DFT results

Crystal & Symmetry & System & Theory & Remark & Result & experimental value \\
\hline
NaFeO$_6$I (11$\bar{2}$0) & P312, No. 149 & 10.0 Å thick film & PBEsol+U & - & total magnetic moment per atom 0.4 Bohr magnetons per atom & - \\
SrSn$_2$Te$_3$ & Pmc2$_1$, No. 26 & substitutional Bi on the Sn site (6-fold site), substitution level 1/8 & N12 & doubtful: it includes the strain energy of another functional's geometry & ΔE$_{sub}$ 0.8 eV & - \\
Tl$_3$AsSe$_3$ & R3m, No. 160 & - & PET-OMAD-S (machine-learned potential) & - & volume 28 Å³ per atom & volume 28.50 Å³/atom (diffraction) \\
Hf$_2$Rh & Fd$\bar{3}$m, No. 227 & substitutional Ta on the Hf site (6-fold site), substitution level 1/16 & r2SCAN & - & lattice constant a 12.27 Å; average bond length at the dopant site (6 nearest neighbors) 2.699 Å; change in average atomic volume -0.864 % & - \\
Ba$_2$ScPd$_4$Sb$_3$ & C222, No. 21 & substitutional Sr on the Ba site, substitution level 1/6 & PBEsol & - & ΔE$_{sub}$ 0.0 eV & - \\
FrK$_2$As & Fm$\bar{3}$m, No. 225 & substitutional Ba on the K site, substitution level 1/16 & HSE06 & doubtful: the k-mesh, or the interpolation on it, may be too coarse & ΔE$_{sub}$ -0.1 eV & - \\
ZrMoSe3Te & P3m1 & As substituting for Se (site 2 of 3), 1 in 12 & PET-OMAD-S (machine-learned potential) & doubtful: it includes the strain energy of another functional's geometry & ΔE$_{sub}$ 1.2 eV & - \\
ZnSiO3 & Pnc2 & - & HSE06 & - & calculated energy band gap 4.8 eV & - \\
Sc$_3$Rh$_2$In$_3$ (10$\bar{1}$0) & P$\bar{6}$2m, No. 189 & 6.4 Å thick film & HSE06 & - & work function 3.6 eV & - \\
RuRh$_3$Al$_4$ & Pmmm, No. 47 & neutral Ru-on-Rh antisite (site 1 of 2), 32-atom simulation cell, with respect to the elemental phases & MS0 & doubtful: it includes the strain energy of another functional's geometry & formation energy 0.8 eV & - \\
rock salt PbTe & - & substitutional vanadium on the Pb site, substitution level 1/16 & r2SCAN+rVV10 & - & M$_{tot}$ per cell 3 Bohr magnetons; maximum local spin moment 2.837 Bohr magnetons & - \\
Pt$_4$Ni$_5$ (1 0 0) & I4/mmm, No. 139 & 11.7 Å thick film & HSEsol & - & calculated energy band gap 0.0 eV & - \\
KNa2P & Pmmn & (100) surface, 14.7 Å film & r2SCAN & - & E$_{vac}$ − E$_{CBM}$ 2.7 eV & - \\
Ca$_3$Ag$_6$Sn$_4$Si$_2$ & C2/m, No. 12 & - & r2SCAN & - & average DOS within approximately ±0.4 eV of the Fermi level 0.320 states/eV per atom; ΔH$_{mix}$ relative to CaAg$_2$Si$_2$ (I4/mmm) and CaAg$_2$Sn$_2$ (I4/mmm) 17.61 meV per atom & - \\
ZrTa$_2$Al$_4$ (1 0 1) & I4/mmm, No. 139 & 4.2 Å thick film & HSE06 & - & calculated energy band gap 0.0 eV & - \\
BaHfAs$_2$ & P6$_3$/mmc, No. 194 & - & HSE06 & - & calculated energy band gap 0.0 eV & - \\